DFT results

PBE+U run on GaAg₂Eu [Pnma] finished: magnetic moment = 1.79 μB/atom
DFT (r2SCAN) run on Mn2FePtNi4 [Pmm2] finished: magnetic moment = 1.64 μB/atom
DFT (PBEsol) run on FeRuBi₂O₆ [R3], -0.8% uniaxial strain along [0001] finished: magnetic moment = 0.39 μB/atom
DFT (r2SCAN) run on Fe₃VN [P4/mmm], -1.5% biaxial strain in the (110) plane (remark: doubtful) finished: magnetic moment = 1.16 μB/atom
DFT (PBE) run on CoPt [Pm-3m] finished: magnetic moment = 1.14 μB/atom [measured: CoPt (tetragonal, P4/mmm): saturation moment per atom = 1.18 μB (low temperature)]
DFT (r2SCAN) run on Pb2TiRuO6 [I4/m], -1.6% uniaxial strain along [001] finished: magnetic moment = 0.20 μB/atom
DFT (LDA) run on B20 MnSi [P2₁3], -1.5% biaxial strain in the (001) plane finished: magnetic moment = 0.32 μB/atom [measured: unstrained MnSi (B20, P213): saturation moment per atom = 0.2 μB (spontaneous moment per Mn; helimagnetic in zero field)]
DFT (PBE) run on RuHfSnPbO₆ [F4̄3m] finished: magnetic moment = 0.20 μB/atom
DFT (r2SCAN) run on PdNi₃ [Pm3̄m], on the lattice of PdPt3 finished: magnetic moment = 0.72 μB/atom [measured: unstrained Ni0.75Pd0.25 (alloy, Fm-3m): saturation moment per atom = 0.59 μB]
DFT (PBEsol) run on Cd₂Ni₃Co₃C₂ [P4mm] finished: magnetic moment = 0.07 μB/atom
DFT (PBE) run on Cs2MoLiF6 [Fm-3m] finished: magnetic moment = 0.30 μB/atom
DFT (PBEsol) run on CoPd [Pmm2], spins alternating (010) planes finished: magnetic moment = 0.05 μB/atom [measured: CoPd (phase not stated): saturation moment per atom = 1.16 μB]
DFT (r2SCAN) run on Cs3CuMnO4 [Cmcm] finished: magnetic moment = 0.45 μB/atom
PBE+U run on FeSbO4 [F222], +1.6% biaxial strain in the (100) plane finished: magnetic moment = 0.00 μB/atom
DFT (r2SCAN) run on WCuSr₂O₆ [Fm3̄m] finished: magnetic moment = 0.10 μB/atom
DFT (PBE) run on NiK₂As₂ [Cmcm] finished: magnetic moment = 0.00 μB/atom
DFT (PBE) run on VTaP [Pnma] finished: magnetic moment = 0.00 μB/atom
revTPSS run on CuPr₂O₄ [I4/mmm] finished: magnetic moment = 0.50 μB/atom
DFT (r2SCAN) run on SnIn₂CuO₆ [P6̄m2] finished: magnetic moment = 0.12 μB/atom
DFT (PBE) run on Fe₂Mn [Fmmm], -0.8% biaxial strain in the (010) plane finished: magnetic moment = 1.71 μB/atom
TPSS run on CoSi [Pmmn] finished: magnetic moment = 0.22 μB/atom
DFT (PBEsol) run on V₃TiO₈ [P2/m], at 15 GPa finished: magnetic moment = 0.25 μB/atom
DFT (LDA) run on Ni₅La [P6/mmm], on the lattice of LuNi5 finished: magnetic moment = 0.00 μB/atom
DFT (PBEsol) run on Ba3Fe2O5Se [P4/mmm] finished: magnetic moment = 0.71 μB/atom
DFT (PBE) run on CoFe2O4 [Fd-3m] finished: magnetic moment = 0.71 μB/atom [measured: saturation moment per atom = 0.529 μB (spinel)]
DFT (LDA) run on GeCrTe3, sheet, +3.6% biaxial strain in its plane finished: magnetic moment = 0.60 μB/atom
DFT (LDA) run on Ni₂CoMn [Pmmm], on the lattice of MnCoPt2 finished: magnetic moment = 0.00 μB/atom
DFT (PBEsol) run on LiAsCr4O8 [Imm2] finished: magnetic moment = 0.00 μB/atom
WC run on Ti₂EuSrO₆ [Fm3̄m] finished: magnetic moment = 0.68 μB/atom
PBE+D3(BJ) run on VMo₃S₈ [P6̄m2] finished: magnetic moment = 0.07 μB/atom
hybrid DFT (HSE06) run on SrCaRu2O6 [I-42m] finished: magnetic moment = 0.40 μB/atom
DFT (PBEsol) run on VTiO₄ [Pnc2], -2% uniaxial strain along [001] finished: magnetic moment = 0.17 μB/atom